DFT results

* zincite (ZnO), +0.5% strain applied along the [11-20] axis: GGA-PBEsol lattice parameter a 3.236 angstrom, c-axis lattice parameter 5.218 angstrom, ρ 5.691 g/cm3, ⟨dNN⟩ 1.974 angstrom, distance from oxygen to the closest atom in its first coordination shell 1.974 angstrom, longest O bond length in the first coordination shell 1.981 angstrom [measured: unstrained ZnO (P63mc): a = 3.252, c = 5.203 Å; unstrained ZnO (zincite, P63mc): density 5.6 g/cm³ (synthetic)]
* Cs4As3Cl3 (Cm): DFT-LDA electron effective mass 2.01 m0
* monoclinic Bi4AsO4Br (C2/m, monoclinic), -1% strain applied along the [100] axis: SevenNet-0 (machine-learned potential) mean atomic volume 19.5 Å³ per atom
* WMoS4 (C2/m), at 6 GPa: GFN1-xTB (tight binding) mean atomic volume 16.0 Å³ per atom
* Ruddlesden-Popper Sr2HfO4 (I4/mmm, tetragonal), +1% strain applied along the [100] axis: GGA-PBE calculated lowest direct band-gap energy E_dir 3.806 eV
* cubic MoPdSi (F-43m, cubic): r²SCAN mean atomic volume 17.1 Å³ per atom
* chalcopyrite AgGaSe2: r²SCAN mean atomic volume 24.9 Å³ per atom [measured: volume 24.26 Å³/atom (diffraction)]
* rhombohedral PbSnSSe (R3m, rhombohedral): optB88-vdW lowest zone-center optical phonon frequency (negative if imaginary) 37.33 cm-1
* Sn4Se3STe4, atomically thin sheet: HSE03 (remark: doubtful: the step to a band edge, which was taken from another method's bands, may not hold here) calculated band gap Eg 0.00 eV
* monoclinic TaVO5 (P21/m, monoclinic), -3% axial strain along [100] at fixed cross-section: HSEsol calculated band gap Eg 2.86 eV
* rock-salt InAs (Fm-3m, cubic), biaxially strained by +0.8% in the (111) plane: GFN1-xTB (tight binding) mean atomic volume 19.4 Å³ per atom [measured: unstrained InAs (F-43m): volume 27.79 Å³/atom (diffraction)]
* tetragonal CoNiGeSi (P4mm, tetragonal): GGA-PBE average Fermi velocity 3.225 10⁵ m/s
* tetragonal LuAlO3 (I4/mcm, tetragonal): MACE-MPA-0 (machine-learned potential) mean atomic volume 9.9 Å³ per atom
* tetragonal MnCuZnAl (P4mm, tetragonal), at p = 8 GPa: GGA-PBEsol net magnetic moment μ 0.56 μB/atom
* tetragonal ReMoO6 (P4/mmm, tetragonal), at p = 7.5 GPa: GGA-PBEsol lattice parameter a 3.739 angstrom, c-axis lattice parameter 7.487 angstrom, ρ 5.998 g/cm3, ⟨dNN⟩ 1.862 angstrom, mean bond length between the Re site and its 6 nearest neighbours 1.863 angstrom
* orthorhombic Fe7Pt (Cmmm, orthorhombic): SCAN D(E) averaged from about 0.2 eV below to about 0.2 eV above EF 0.727 states/eV per atom, spin polarisation in the vicinity of the Fermi level -59.65 %, largest atomic spin magnetic moment 2.917 Bohr magnetons
* K4BeP2 (R-3m): GGA-PBE (remark: doubtful) directionally averaged hole effective mass (harmonic mean) 2.758 m0
* monoclinic CdZn3O4 (Cm, monoclinic): GGA-PBEsol (remark: doubtful: the gap is so narrow that the bands may be inverted) electron effective mass 0.07 m0
* Mg6S5Se (P3m1): GGA-PBEsol calculated lowest direct band-gap energy E_dir 2.651 eV
* alpha-CsPbBr3: GW (G0W0 from PBEsol) calculated band gap Eg 2.60 eV
* tetragonal KMgScN2 (P-4m2, tetragonal): GGA-PBEsol lattice parameter a 3.898 angstrom, c-axis lattice parameter 6.204 angstrom, ρ 2.403 g/cm3, ⟨dNN⟩ 2.293 angstrom, distance from magnesium to the closest atom in its first coordination shell 2.118 angstrom, longest Mg bond length in the first coordination shell 2.118 angstrom
* InSe, atomically thin sheet: AM05 lowest zone-center optical phonon frequency (negative if imaginary) 36.10 cm-1
* orthorhombic VOs3B4 (Cmcm, orthorhombic): GGA-PBE lattice parameter a 2.868 angstrom, cell parameter along the b axis 11.71 angstrom, c-axis lattice parameter 9.910 angstrom
* willemite-II Si3N4 (I-43d): HSE06@PBE calculated band gap Eg 5.56 eV [measured: Si3N4 (cubic spinel, Fd-3m): band gap 4.8 eV (powder, soft X-ray absorption and emission spectroscopy)]
* SrNbO3 (I4/mcm): GGA-PBEsol mean atomic volume 13.1 Å³ per atom [measured: SrNbO3 (Pnma): volume 13.07 Å³/atom (diffraction)]
* cubic Cs3AlF6, +1% strain applied along the [111] axis: r²SCAN E_strain 0.095 meV per atom, applied uniaxial stress (σ > 0 for tension) 0.142 GPa
* rhombohedral Sb (R-3m), started as R-3m: PBEsol+D3(BJ) (remark: doubtful: it includes the strain energy of another functional's geometry) energy per atom referenced to the Pm-3m structure 2.74 meV per atom
* monoclinic W3MoTe8 (Pm, monoclinic), +1.12% shear deformation between [001] and [100]: PBE+D3(BJ) ⟨dNN⟩ 2.736 angstrom, distance from tellurium to the closest atom in its first coordination shell 2.699 angstrom, longest Te bond length in the first coordination shell 2.810 angstrom
* tetragonal InGaBi2 (P-4m2, tetragonal): DFT-LDA (remark: doubtful) D(E) averaged from about 0.2 eV below to about 0.2 eV above EF 0.116 states/eV per atom
* Ti2Ta2Ru5Ni (P4mm): DFT-LDA (remark: doubtful: the smearing may have much effect on the result) net magnetic moment μ 0.00 μB/atom
* hexagonal Li8TiO6 (P63cm, hexagonal): rigid-ion Morse (force field) mean atomic volume 9.8 Å³ per atom
* hexagonal close-packed Al, biaxially strained by -2.4% in the (0001) plane: SevenNet-l3i5 (machine-learned potential) (remark: without LO-TO splitting) highest Γ-point phonon frequency 264 cm-1